First-principles data

At the GW (G0W0 from PBE) level, rock-salt barium oxide [Fm-3m, no. 225] shows a calculated min. direct gap of 3.063 eV. Experimentally, BaO (Fm-3m) has a smallest direct gap of 3.98 eV (NaCl type, single crystal, 2 K, direct gap at X point).
At the PW91+SOC level, CuAu-ordered Ga0.5Al0.5As [P-4m2, no. 115] shows a calculated min. direct gap of 0.980 eV.
At the GW (G0W0 from PBE) level, rock-salt sodium chloride [Fm-3m, no. 225] ((001) in-plane biaxial strain of -0.75%) shows a calculated min. direct gap of 8.128 eV. In the lab, unstrained NaCl (Fm-3m) shows a band gap of 8.5 eV.
At the rVV10 level, Al2GaBN4 [I-42m, no. 121] ((100) in-plane biaxial strain of +1.6%) shows a calculated min. direct gap of 3.187 eV.
According to DFT (PBE), ordered In0.5Al0.5P [P-4m2, no. 115] has a calculated min. direct gap of 1.579 eV. In experiments on In0.5Al0.5P (alloy, F-43m), the smallest direct gap is 2.69 eV (film, 5 K).
At the LDA+SOC level, zinc-blende cadmium selenide shows a calculated min. direct gap of 0.295 eV. In the lab, CdSe (F-43m) shows a band gap of 1.7 eV (zincblende, 300 K).
According to GW (G0W0 from PBEsol), NaCl-type calcium selenide has a calculated min. direct gap of 4.569 eV. In experiments on CaSe (Fm-3m), the smallest direct gap is 4.9 eV (NaCl structure, 2 K, at X).
At the hybrid DFT (HSE06) level, 3C-silicon carbide shows a calculated min. direct gap of 5.770 eV. Experiment gives it a smallest direct gap of 6.0 eV (cubic, 300 K).
According to HSE06@PBE, zinc-blende AlAs [F-43m] (at 4 GPa) has a calculated min. direct gap of 3.252 eV. Measurements on AlAs (F-43m) at ambient pressure find a smallest direct gap of 3.1 eV (300 K, at Gamma).
At the PBE0 level, ordered Ga0.5In0.5N [I-42d, no. 122] shows a calculated min. direct gap of 2.207 eV. Experiment gives Ga0.5In0.5N (alloy, wurtzite, P63mc) a band gap of 1.75 eV (film, 295 K, optical absorption).
According to DFT (LDA), Be2MgN2 [P-3m1, no. 164] ([0001] axis strained by +1%, remaining dimensions unchanged) has a calculated min. direct gap of 4.866 eV.
At the hybrid DFT (HSE06) level, HgZnSe2 [P3m1] (on the lattice of HgZnS2) shows a calculated min. direct gap of 1.190 eV.